First-principles data

- YScInN3 in Imm2, #44: PET-OMat-S (machine-learned potential) (remark: without LO-TO splitting) highest optical phonon frequency at Γ 519 cm^-1
- K2InTlI6 in R3: PET-OMat-S (machine-learned potential) lowest optical-branch frequency at the BZ center (negative for an imaginary mode) 26.68 cm^-1
- wurtzite gallium monophosphide in P63mc, #186: r²SCAN cell length a 3.842 Å, c-axis lattice parameter 6.336 Å, calculated density 4.128 g/cm³, average nearest-neighbor distance ⟨d_NN⟩ 2.358 Å, minimum first-shell coordination distance d_min of P 2.358 Å, distance from P to its farthest first-shell neighbor 2.369 Å; vs observed: GaP (F-43m): density = 4.1 g/cm³; GaP (P63mc): a = 3.839, c = 6.34 Å (nanostructure, powder X-ray diffraction)
- PtPdSe4 in C2/m, -1.5% biaxial strain in the (100) plane: HSE06+D3(BJ) electronic density of states near the Fermi level (within about 0.2 eV) 0.216 states/eV per atom, strain energy 5.457 meV per atom, mean in-plane normal stress in the tension-positive convention -3.102 GPa
- BiSbV2O8 in P2, #3, (100) plane strained biaxially by +4.5%, remaining dimensions unchanged: r²SCAN average nearest-neighbor distance ⟨d_NN⟩ 1.763 Å, minimum first-shell coordination distance d_min of V 1.675 Å, distance from V to its farthest first-shell neighbor 1.755 Å
- K2PI5 in I4mm, #107: GGA-PBEsol average volume per atom 41 Å³/atom
- Al5P4As in I-4m2, #119: PET-OMat-S (machine-learned potential) lowest optical-branch frequency at the BZ center (negative for an imaginary mode) 85.13 cm^-1, average κ_L at 300 K 43.29 W/mK, phonon thermal conductivity κ_ph in the plane normal to c at 300 K 51.84 W/mK, lattice thermal conductivity (κ_xx + κ_yy + κ_zz)/3 at 300 K with one isotope per element 43.29 W/mK
- MgHgZn2S4 in R3m, #160, biaxially strained by -2.4% in the (0001) plane: HSE strain along the (0001) plane normal 1.738 %